Simulation summary

1. lanthanum tantalum oxide La6TaO12 in R-3: r²SCAN net spin moment 0.05 μ_B/atom
2. titanium molybdenum sulfide TiMoS3 in P2_1/m: r²SCAN theoretical density 4.70 g/cm^3, ΔE vs. competing phases 30 meV/atom, E_coh 5.07 eV atom⁻¹, DOS at E_F 0.35 per eV per atom
3. intermetallic La2Pb3 in P-1: r²SCAN lowest formation energy of an A_B + B_A antisite defect pair 1.70 eV
4. O-phase Ti2NbAl, (1 1 0) slab: r²SCAN work function 4.02 eV
5. intermetallic ErCo2In in Pmma: r²SCAN lowest formation energy of an A_B + B_A antisite defect pair 1.34 eV
6. scandium sulfide Sc2S3 in Fddd, point defect Mg_Sc: the study of a defect (r2SCAN, along one configuration coordinate) full width at half-maximum (FWHM) of the defect-related PL band at 300 K 0.42 eV, defect Huang-Rhys factor S 17.5
7. ordered Ge0.25Si0.75 in P-4m2, point defect Cu_i: the study of a defect (r2SCAN, against HSE06's band edges) defect formation energy E_f (E_F at midgap, most favorable chemical potentials) 1.60 eV, interstitial formation energy at mid-gap (elemental reference) 1.50 eV
8. In2O3 in Pbcn, (100) surface: r²SCAN surface energy 1.28 J/m2
9. Na2SiTeO6 in R3, (0001) slab: r²SCAN electron affinity E_ea calculated with a semilocal XC functional 0.67 eV, IE (semilocal DFT) 4.79 eV
10. BaSrGdBiO6 in P2_1: r2SCAN+rVV10 G 64 GPa, Young's modulus 164 GPa
11. barium vanadium oxide BaV10O15 in Cmce: r2SCAN+U G 91 GPa, Young's modulus 233 GPa
12. LaPt2Al2 in P4/nmm, (100) surface: GGA-PBEsol surface energy 1.33 J/m2
13. Bi2AsS2 in P-1, (0 0 1) slab: r2SCAN+D4 ionization potential (IP) 5.97 eV
14. double perovskite La2NiRuO6: r2SCAN+U maximum on-site magnetic moment 1.66 μ_B, saturation magnetization 0.00 T, energy gain of the FM state over the most stable alternative spin configuration -13 meV per magnetic atom
15. intermetallic ScRh2Sn2 in Pmmn, (1 0 1) slab: r²SCAN work function 4.45 eV
16. strontium gallium nitride Sr6Ga5N in R-3c: r²SCAN V/N 27.6 Å³ per atom
17. scandium selenide Sc6Se5 in C2/m: r2SCAN+rVV10 G 39 GPa, Young's modulus 101 GPa
18. zirconium platinum nitride Zr4Pt2N in Fd-3m: r²SCAN net spin moment 0.00 μ_B/atom
19. K2PbCl4 in Pbam: r2SCAN+rVV10 theoretical electronic band gap 3.65 eV
20. Cs2Cu2TiTe4 in C222: r2SCAN+rVV10 G 17 GPa, Young's modulus 43 GPa
21. barium niobium oxide Ba3Nb2O8 in C2/c, no spin: r²SCAN formation energy per atom -3.16 eV atom⁻¹
22. praseodymium rhenium oxide Pr3Re2O9 in P-1: HSE06, of the electrons alone, at long wavelengths double refraction 0.113, optical refractive index 2.249
23. intermetallic CaLa5Sn3 in P6_3/mcm: r²SCAN theoretical density 6.24 g/cm^3, ΔE vs. competing phases 16 meV/atom, E_coh 4.23 eV atom⁻¹, DOS at E_F 0.56 per eV per atom
24. Sr3Si2As4 in C2/c: r2SCAN+rVV10 net spin moment 0.00 μ_B/atom
25. MnP-type RhSb: r²SCAN V/N 18.6 Å³ per atom; vs experimental value: volume = 18.23 Å³/atom (diffraction)
26. walstromite (BaCa2Si3O9): r²SCAN optical dielectric constant calculated with r2SCAN 2.88
27. manganese beryllium tin antimonide MnBe7Sn8Sb16 in I-4: r²SCAN formation energy per atom -0.03 eV atom⁻¹
28. neodymium iron oxide NdFeO3 in Pnma, (1 0 0) slab: HSE06, as a correction to r2SCAN (remark: 4f levels left out) electron affinity χ calculated with HSE06 3.09 eV, ionization potential from the HSE06 hybrid functional 6.72 eV
29. barium oxide Ba4O3 in R-3m, (0001) slab: r²SCAN work function 3.45 eV
30. rock-salt ZrC: r2SCAN+rVV10 theoretical electronic band gap 0.00 eV
31. PrNi2GeP in P4/nmm: r²SCAN G 62 GPa, Young's modulus 160 GPa
32. strontium gallium phosphide Sr3Ga2P4 in C2/c: HSE06 theoretical smallest direct gap 1.88 eV, theoretical E_g (with SOC) 1.78 eV